Computed values

1. C14 ScFe2 (P63/mmc): HSE06 lattice constant a 5.139 Å, lattice constant c 8.268 Å [measured: a = 4.974, c = 8.135 Å (300 K, powder XRD)]